Computed values

RbInTe2 (I4/mcm), (101) surface, 11.3 Å film
functional: LDA
electron affinity: 3.58 eV

GaAl2B3N3P3(10-10) surface (P31m), 4.8 Å thin film
functional: PBE+D3(BJ)
electron affinity: 4.01 eV

AlGaIn2P4 (R3m), Hg atom occupying an Al lattice site (HgAl), 1 in every 4 substituted
functional: GGA-PBE
calculated widest gap near the Fermi level: 0.608 eV
calculated gap between filled and empty levels: 0.000 eV
measured: undoped Al0.25Ga0.25In0.5P (alloy, F-43m): band gap 2.25 eV (disordered alloy, at direct-indirect crossover composition)

ZrTiO4 (Cm), V substituting for Ti (4-fold site), 16.7% V
functional: GGA-PBEsol
remark: doubtful
largest spin moment on one atom: 0.843 μB

CdMg2ZnSe2Te2 (Cmm2)
functional: GGA-PBE
energy of formation: -0.79 eV per atom

YLaSb2(11-20) surface (R-3m), 6.8 Å thin film
functional: MACE-MPA-0 (machine-learned potential)
surface energy: 0.99 J/m²

SnZn2SiO6 (R3)
functional: PBE0@PBE
calculated band gap: 4.93 eV

CdTeMoO6 (P-421m), nanosheet, 2 monolayers
functional: PET-OMAD-S+D3(BJ) (machine-learned potential)
cleavage energy: 0.75 J/m²

Ni2YSi2 (I4/mmm), Al atom occupying a Ni lattice site (AlNi), 1 in every 10 substituted
functional: GGA-PBE
lattice constant a: 3.960 Å
lattice constant c: 9.727 Å
mean distance from the doped site to its 4 nearest neighbours: 2.461 Å
change in volume per atom: 1.342 %

GaInN2(100) surface (Pmn21), 10.2 Å thin film
functional: SCAN
remark: doubtful: it includes the strain energy of another functional's geometry
surface energy: 1.54 J/m²

3R-gallium selenide
functional: r2SCAN+D3(BJ)
volume: 24.6 Å³ per atom
measured: GaSe (P63/mmc): volume 24.13 Å³/atom (diffraction)

ZnHgSe2 (P3m1), Sb atom occupying a Se lattice site (SbSe) (next to 3 Hg and 1 Zn), 1 in every 16 substituted
functional: r²SCAN
lattice constant a: 4.154 Å
lattice constant c: 14.06 Å
mean distance from the doped site to its 4 nearest neighbours: 2.666 Å
change in volume per atom: 0.640 %

LiAg2Cl2Br (P3m1)
functional: GGA-PBEsol
lattice constant a: 3.846 Å
lattice constant c: 9.402 Å
density: 5.148 g/cm³
mean distance to the nearest neighbour: 2.679 Å
shortest distance between two atoms: 2.590 Å

ZrHfScY3O10 (Cm)
functional: SevenNet-0 (machine-learned potential)
volume: 15.4 Å³ per atom

zircon-type scandium arsenate(110) surface (I41/amd), 9.7 Å thin film
functional: GGA-PBE
ionization potential: 7.87 eV

LaAuAl3 (I4mm), neutral La interstitial, 25-atom cell
functional: rSCAN
density of states within about 0.4 eV of the Fermi level: 0.344 states/eV per atom

Mg4SeTe3 (P3m1), neutral missing Mg atom (VMg) (site 2 of 4), biaxial ε_∥ = -1%, (0001) plane in the ordered lattice's basis, cell size 32 atoms, μ_i at pure-element values
functional: LDA
remark: doubtful
defect formation energy: 3.83 eV

PtNi(11-20) surface (R-3m), 6.7 Å thin film
functional: LDA
work function: 4.79 eV

NbSF2 (P4/mmm), neutral missing S atom (VS), 32-atom simulation cell, with respect to the elemental phases
functional: GGA-PBE
defect formation energy: 2.61 eV

Ge15Si (P3m1), neutral Ge vacancy (site 3 of 15), 48-atom cell
functional: HSE
remark: doubtful: the moment doesn't fit the electron count, so bands are partly filled on this k-mesh
net spin moment of the cell: 1 μB
largest spin moment on one atom: 0.143 μB

InKTe2 (I4/mcm)
functional: PET-OMAD-S (machine-learned potential)
volume: 33.3 Å³ per atom
measured: volume 33.53 Å³/atom (diffraction)

MoTi3Si2C6 (C2), neutral missing Si atom (VSi), 36-atom simulation cell, with respect to the elemental phases
functional: r2SCAN+SOC
remark: doubtful: it includes the strain energy of another functional's geometry
defect formation energy: 3.39 eV

L12 AuAg3
functional: GGA-PBE
bulk modulus: 103 GPa

TiSiC2 (R3m), P atom occupying a C lattice site (PC) (next to 1 Si and 3 Ti), 1 in every 14 substituted
functional: GGA-PBE
remark: doubtful
net spin moment of the cell: 0.286 μB
largest spin moment on one atom: 0.027 μB